{"compound": "2H-gallium phosphide", "system": "+1% isotropic strain within the (0001) plane", "experiment": "unstrained GaP (F-43m): volume = 20.24 Å³/atom (diffraction)", "method": "PBE", "cell volume per atom [Å3/atom]": 21.2}
{"compound": "Cd1 Ge1 O7 Si1 Sn1", "space_group": "#1", "method": "PBE", "cell volume per atom [Å3/atom]": 12.9}